* tetragonal MoO4Sr: r²SCAN volume per atom 14.6 Å³ per atom; vs measured: volume 14.55 Å³/atom (diffraction)
* Hf5N6Y [#12]: r²SCAN volume per atom 12.0 Å³ per atom
* GaMgNi2 [#225], spin polarisation off: r²SCAN volume per atom 12.5 Å³ per atom
* Al3Co2La3 [#12]: r²SCAN volume per atom 22.3 Å³ per atom
* CdPdSb [#216]: r²SCAN volume per atom 21.9 Å³ per atom
* MnGaSi [I4/mmm]: r2SCANh volume per atom 13.1 Å³ per atom
* Sc5Ge3 [P63/mcm]: r²SCAN volume per atom 20.1 Å³ per atom
* Cd5TeS4 [I-4m2]: r²SCAN volume per atom 27.1 Å³ per atom
* P2Se6Sn [#146]: r2SCAN+rVV10 volume per atom 26.1 Å³ per atom
* AsHgNaO4 [#63]: r²SCAN volume per atom 14.1 Å³ per atom
* Ruddlesden-Popper Eu3O7Ti2: r²SCAN volume per atom 12.7 Å³ per atom
* ordered Hf0.2Zr0.8N [#166]: r²SCAN volume per atom 12.0 Å³ per atom
* O4Ti2V [#2]: r2SCAN+U volume per atom 11.6 Å³ per atom
* PbCo15(CO3)16 [R-3]: r2SCAN+U volume per atom 9.7 Å³ per atom
* Bi3Sr4 [#220]: r²SCAN volume per atom 37.6 Å³ per atom; vs measured: volume 36.81 Å³/atom (diffraction)
* AsSSc3 [#62]: r²SCAN volume per atom 19.2 Å³ per atom
* C2CdN2O2 [#164]: r2SCAN+rVV10 volume per atom 14.6 Å³ per atom
* TiGe2O6 [C2/c]: r²SCAN volume per atom 12.9 Å³ per atom
* ordered Mg0.5Cd0.5SiP2 [#82]: r²SCAN volume per atom 21.0 Å³ per atom
* CeNi3In6 [Pmmn]: r²SCAN volume per atom 19.9 Å³ per atom
* PtSc2Si [#38]: LDA volume per atom 17.6 Å³ per atom
* Cu4LaZn2 [#139]: r2SCAN+rVV10 volume per atom 15.1 Å³ per atom
* Cu2HgSiTe3S [Cm]: r²SCAN volume per atom 25.6 Å³ per atom
* O2Sc5 [#12]: r2SCAN+rVV10 volume per atom 16.9 Å³ per atom
* ZrNbGa [I4/mmm]: r²SCAN volume per atom 18.9 Å³ per atom
* Ag2GeS2Se [#36]: r²SCAN volume per atom 23.6 Å³ per atom
* MgMn2Mo3O12 [P2/c]: r2SCAN+U volume per atom 11.3 Å³ per atom
* LiPd3Pt24Sc4 [#123], spin polarisation off: r²SCAN volume per atom 15.4 Å³ per atom
* Al2C [P63/mmc]: r²SCAN volume per atom 13.1 Å³ per atom
* Lu2O7V2 [#12]: r²SCAN volume per atom 13.8 Å³ per atom
* perovskite-type BDyRh3: PBEsol volume per atom 14.2 Å³ per atom; vs measured: volume 14.48 Å³/atom (diffraction)
* FeGe2O7Y [#12]: r2SCAN+U volume per atom 12.4 Å³ per atom; vs measured: FeGe2O7Y (P21/m): volume 12.26 Å³/atom (diffraction)